When BaCaNI (Pmm2) is calculated with PBEsol, the length of lattice vector a is 3.958 Å, the lattice constant b is 4.202 Å, the lattice parameter c is 7.805 Å, the theoretical density is 4.072 g/cm3, the mean NN distance is 2.576 Å and the minimum first-shell coordination distance d_min of N is 2.309 Å.
We ran PBE+D3(BJ) on monoclinic W3S5Se (Cm) and found that its length of lattice vector a is 5.502 Å, its lattice constant b is 9.530 Å, its lattice parameter c is 6.389 Å, its theoretical density is 8.180 g/cm3, its mean NN distance is 2.420 Å and its lattice angle β of the conventional cell is 106.6 °.
We ran PBEsol on trigonal TiVMoN3 (P3m1) (under an applied pressure of 4 GPa) and found that its length of lattice vector a is 2.908 Å, its lattice parameter c is 7.444 Å, its theoretical density is 7.211 g/cm3, its mean NN distance is 2.063 Å, its minimum first-shell coordination distance d_min of V is 2.008 Å and its longest V bond length in the first coordination shell is 2.082 Å.
When monoclinic TaVF (Cm) (biaxial ε_∥ = +3%, (001) plane) is calculated with LDA, the length of lattice vector a is 4.505 Å, the lattice constant b is 3.150 Å, the lattice parameter c is 5.708 Å, the theoretical density is 10.36 g/cm3, the mean NN distance is 2.107 Å and the minimum first-shell coordination distance d_min of V is 2.026 Å.
We ran PBE on monoclinic TaNbC (Pm) and found that its length of lattice vector a is 4.974 Å, its lattice constant b is 3.130 Å, its lattice parameter c is 10.85 Å, its theoretical density is 11.25 g/cm3, its mean NN distance is 2.195 Å and its lattice angle β of the conventional cell is 90.04 °.
When trigonal SnGe2SiO8 (P3) is calculated with PBE, the length of lattice vector a is 5.289 Å, the lattice parameter c is 9.374 Å, the theoretical density is 3.072 g/cm3 and the mean NN distance is 1.715 Å.
We ran rev-vdW-DF2 on hexagonal WReS4 (P-6m2) and found that its length of lattice vector a is 3.181 Å, its lattice parameter c is 12.21 Å, its theoretical density is 7.736 g/cm3, its mean NN distance is 2.411 Å, its minimum first-shell coordination distance d_min of W is 2.420 Å and its longest W bond length in the first coordination shell is 2.420 Å.
When VPtS2Se2 (P-3m1) (+0.8% biaxial strain in the (0001) plane) is calculated with PBE+D3(BJ), the length of lattice vector a is 3.542 Å, the lattice parameter c is 20.74 Å, the theoretical density is 6.898 g/cm3, the mean NN distance is 2.444 Å, the minimum first-shell coordination distance d_min of V is 2.420 Å and the longest V bond length in the first coordination shell is 2.516 Å.
We ran r²SCAN on Ca2TiSiO6 (Fm-3m) and found that its length of lattice vector a is 7.413 Å, its theoretical density is 4.111 g/cm3 and its mean NN distance is 1.960 Å. Experimentally, Ca2TiSiO6 (Fm-3m) has a = 7.41 Å (diffraction).
We ran PBEsol on InGaAlSb3 (Imm2) (+2% biaxial strain in the (100) plane) and found that its length of lattice vector a is 4.378 Å, its lattice constant b is 4.525 Å, its lattice parameter c is 19.16 Å, its theoretical density is 5.048 g/cm3, its mean NN distance is 2.713 Å and its minimum first-shell coordination distance d_min of Al is 2.696 Å.
We ran PBE+U on TlNiZrF7 (Cmcm) and found that its length of lattice vector a is 6.569 Å, its lattice constant b is 11.37 Å and its lattice parameter c is 8.106 Å.
We ran PBE+U on cubic MnNi5O8 (F-43m) and found that its length of lattice vector a is 8.335 Å.
When orthorhombic HfZr2O6 (Immm) (under an applied pressure of 12 GPa) is calculated with PBEsol, the length of lattice vector a is 3.522 Å, the lattice constant b is 4.981 Å, the lattice parameter c is 10.57 Å, the theoretical density is 8.187 g/cm3, the mean NN distance is 2.150 Å and the minimum first-shell coordination distance d_min of O is 2.145 Å.
We ran LDA on monoclinic Sc2InN3 (C2/m) and found that its length of lattice vector a is 10.50 Å, its lattice constant b is 3.175 Å, its lattice parameter c is 9.010 Å, its theoretical density is 6.055 g/cm3, its mean NN distance is 2.197 Å and its lattice angle β of the conventional cell is 115.7 °.
We ran PBE on tetragonal BeFeNi2 (P4/mmm) and found that its length of lattice vector a is 2.527 Å, its lattice parameter c is 6.313 Å, its theoretical density is 7.507 g/cm3, its mean NN distance is 2.322 Å, its minimum first-shell coordination distance d_min of Fe is 2.523 Å and its longest Fe bond length in the first coordination shell is 2.527 Å.
We ran PBE on monoclinic InCu7O4 (C2/m) (uniaxial strain ∥ [001]: +0.5%) and found that its length of lattice vector a is 6.398 Å, its lattice constant b is 6.045 Å, its lattice parameter c is 9.264 Å, its theoretical density is 5.860 g/cm3, its mean NN distance is 1.909 Å and its minimum first-shell coordination distance d_min of In is 2.545 Å.